Calculated properties

ErRhSn (space group P-62m) by r2SCAN (remark: 4f levels left out) => calculated band gap 0.0 eV
alpha-O4Sr2V by r2SCAN+rVV10 => formation energy -3.1 eV/atom
InSnTa6 (space group Pm-3) by PBE => density 14.51 g/cm³, energy above competing phases 72 meV/atom, cohesive energy 6.73 eV/atom, states at Fermi level 1.67 per eV per atom
Hf2O6Te (space group P2_1) by DD-r2SCANH with spin-orbit coupling => excess of the least direct gap over the band gap by DD-r2SCANH 0.00 eV
CdNpO4 (space group Cmmm) by r2SCAN => volume 14 Å³/atom
AlP (space group Pm-3n) by r2SCAN => calculated least direct gap 1.85 eV; vs measured: AlP (phase not stated): smallest direct gap = 3.62 eV (77 K)
As4F2O9Si2 (space group C2) by PBE => formation energy -1.9 eV/atom
KZr2AsTe2 (space group P63/mmc) by r2SCAN => volume 27 Å³/atom
F6Li2Si (space group P4_2/mnm) by HSE06 => calculated band gap 10.7 eV
BCo (space group Cmcm) by r2SCAN => volume 8 Å³/atom; vs measured: BCo (Pnma): volume = 7.86 Å³/atom (diffraction)
LiLuGe2O6 (space group P-31c), compare: mixture by LDA => volume in LDA 9.83 Å³ per atom, formation energy in LDA -2.568 eV per atom
C2NiU (space group Amm2) by r2SCAN => formation energy -0.1 eV/atom
Hf3Ni4Tm (space group Pm) by r2SCAN => formation energy -0.5 eV/atom
HTa2 (space group R3) by r2SCAN => density 15.51 g/cm³, energy above competing phases 57 meV/atom, cohesive energy 6.21 eV/atom, states at Fermi level 0.82 per eV per atom
Ag3AsS4 (space group I-42m), element: Ag by PET-MAD, harmonic, on a structure that the potential relaxed and DFT didn't => root-mean-square displacement of Ag along one axis at 298 K by a learned potential 0.221 Å
Cl6FeMo (space group R3) by r2SCAN+U+rVV10 => density 3.19 g/cm³